Simulation summary

[DFT-r2SCAN] Sr2CrNbO6 in No. 87: density = 5.66 g/cm³, cohesive energy = 6.14 eV/atom
[PBEsol+Gutzwiller] K3Fe2O8 in R-3m: mass enhancement by the Gutzwiller approximation = 1.10, electronic heat capacity coefficient γ by the Gutzwiller approximation, per formula unit = 48.4 mJ/(mol K²), root-mean-square local moment along one axis by the Gutzwiller approximation, on the most magnetic site = 1.76 μB
[DFT-HSE06] K2MgF4 in No. 139: computed band gap = 8.83 eV
[r²SCAN+rVV10] FeSe in Pnma: largest atomic moment = 3.20 μB, magnetisation = 0.00 T, size of the spin polarisation at Fermi level = 0.0 %, lead of parallel spins over the best other order = -217 meV per magnetic atom
[DFT-PBE] Rb2MnI6 in No. 225: density = 4.33 g/cm³, cohesive energy = 2.31 eV/atom
[r²SCAN+U] Ni3TeO6 in No. 148: volume = 10.9 Å³ per atom; vs experimental value: Ni3TeO6 (R3): volume 10.37 Å³/atom (292 K, diffraction)
[DFT-r2SCAN] Li3BeBrF4 in No. 160: density = 2.46 g/cm³, energy above competing phases = 69 meV/atom, cohesive energy = 4.38 eV/atom
[DFT-r2SCAN] Cs2CoVCl6 in No. 51: magnetic moment = 0.00 μB per atom